[r2SCAN meta-GGA] monoclinic In2TlRbCl4 [P2/m], +3.6% biaxial strain in the (010) plane: length of lattice vector a = 8.188 Å, unit-cell edge length b = 4.391 Å, cell parameter along the c axis = 8.193 Å, ρ = 3.955 g/cm3, average nearest-neighbor distance = 3.214 Å, smallest first-neighbour distance of indium = 3.193 Å
[PBEsol+DMFT] half-Heusler BiPdSc [F-43m]: largest persistent d-electron local moment in the paramagnet = 0.007 μB, maximum instantaneous local moment of a d shell = 0.708 μB
[DFT-LDA] orthorhombic ZnLi2Br2Cl2 [Cmm2]: bulk elastic modulus = 21 GPa
[r²SCAN+rVV10] rhombohedral BiK2CsF6 [R3]: computed band gap Eg = 5.21 eV
[HSE06 hybrid DFT] delafossite PdCoO2 [R-3m]: computed band gap Eg = 0.00 eV [measured: band gap 0 eV (delafossite, metallic, no gap)]
[optB88-vdW] tetragonal Sn2CaSe3 [I4/mmm]: volume = 27.4 A^3/atom
[DFT (PBEsol)] trigonal Ir2BaO6 [P-31m]: computed band gap Eg = 0.00 eV
[WC] MnPt [P4/mmm]: density of states N(E) averaged over approximately EF ± 0.4 eV = 0.555 states/eV per atom, max. atomic spin moment ms = 3.683 μB [measured: ordered moment 4.3 μB (for Mn, atomically ordered)]